Simulation summary

When orthorhombic Br3ClGeTl2 [Immm, orthorhombic] is calculated with DFT-PBEsol, the atomic volume is 31.7 A^3/atom. We ran DFT-PBEsol on tetragonal Hf3Mn2Pd [P4/mmm, tetragonal] and found that its atomic volume is 16.0 A^3/atom. When cubic AgCu7 [Fm-3m, cubic] is calculated with GFN1-xTB (tight binding), the arithmetic mean of the Voigt and Reuss shear moduli is 22.42 GPa, the Hill Young's modulus EH is 61.65 GPa, the single-crystal elastic constant C11 is 101.0 GPa, the single-crystal elastic constant C12 is 72.84 GPa, the single-crystal elastic constant C44 is 30.61 GPa and the isotropic Poisson ratio (VRH) is 0.375. When tetragonal Mn2P2Ti [I4/mmm, tetragonal] is calculated with DFT-PBEsol, the atomic volume is 12.3 A^3/atom. When cubic DyHgPb [F-43m, cubic] is calculated with DFT-r2SCAN, the total magnetic moment per atom is 1.51 μ_B/atom. We ran LAK on cubic SrTiO3 [Pm-3m] (+3% shear strain between [001] and [110]) and found that its electron band mass is 0.66 m_e. Measurements on SrTiO3 (Pm-3m) find an electron mass of 1.8 mₑ (roughly, a density-of-states mass, at light doping, below 9 K, from the electronic specific heat, on Nb-doped single crystals). We ran HSE06+BSE on tetragonal Ba2CdF2Se2 [P-4m2, tetragonal] and found that its median optical transition energy is 6.058 eV. When trigonal Ge4Ru [P3121, trigonal] is calculated with DFT-PBEsol, the atomic volume is 17.1 A^3/atom. When Ag3CuBr8 [R-3m] (at 1 GPa) is calculated with DFT-r2SCAN, the atomic volume is 25.0 A^3/atom. When CuVF6 [R-3] is calculated with DFT-PBEsol, the arithmetic mean of the Voigt and Reuss shear moduli is 21.32 GPa, the Hill Young's modulus EH is 50.78 GPa, the single-crystal elastic constant C11 is 47.03 GPa, the single-crystal elastic constant C12 is 1.94 GPa and the single-crystal elastic constant C13 is 24.26 GPa. When tetragonal BaLaO6Sn2 [P4/mmm, tetragonal] is calculated with MS-B86bl (remark: doubtful: it includes the strain energy of another functional's geometry), the ΔHf is -2.10 eV/atom. When rhombohedral Ge3Se2SnTe2 [R3m, rhombohedral] (-2.25% [1-100] uniaxial strain, lateral dimensions fixed) is calculated with DFT-HSE06, the calculated smallest valence-to-conduction band gap at the same k-point is 0.650 eV.